Calculated properties

CHGNet 0.3.0+D3(BJ) (machine-learned potential) gives carbon disulphide (space group No. 136) (2 GPa) a volume of 20.6 Å³/atom.

r2SCAN gives SrAg₄Zn (space group No. 187) (+3% (0001) biaxial strain) a volume of 21.8 Å³/atom.

SevenNet-l3i5 (machine-learned potential) gives CsLi3Ta4O12 (space group Im-3) a volume of 11.9 Å³/atom.

r2SCAN gives Na₂TeF₆ (space group No. 149) a volume of 14.8 Å³/atom.

SevenNet-0 (machine-learned potential) gives RbNaMoF6 (space group P312) a volume of 19.7 Å³/atom.

EAM (force field) gives TaCo₂Al (space group No. 225) (+2% (110) biaxial strain) a volume of 14.0 Å³/atom.

r2SCAN predicts that L12 FePd₃ (space group No. 221) has a volume of 14.4 Å³/atom.

OFR2 gives V₄AuAlB₂ (space group No. 187) a volume of 12.5 Å³/atom.

OFR2 gives TlSiP (space group No. 160) a volume of 24.4 Å³/atom.

PBEsol gives Li2CoCrO4 (space group C2/m) a volume of 8.2 Å³/atom.

r2SCAN predicts that Rb₆Bi₂SC₄O₁₆ (space group No. 203) has a volume of 17.8 Å³/atom.

r2SCAN gives Pb₆S₅Se (space group No. 12) (+1.6% strain applied along the [100] axis) a volume of 27.3 Å³/atom.

MS2 gives rock salt yttrium mononitride (space group No. 225) a volume of 14.6 Å³/atom. In the lab, it shows a volume of 14.50 Å³/atom (diffraction).

r2SCAN predicts that NbAu₃ (space group No. 59) has a volume of 17.4 Å³/atom.

SevenNet-0 (machine-learned potential) gives Ru₅Rh (space group No. 12) (-2.4% (001) biaxial strain) a volume of 13.8 Å³/atom.

SevenNet-l3i5 (machine-learned potential) gives Be₂Si₂BiAs₃ (space group No. 5) a volume of 21.3 Å³/atom.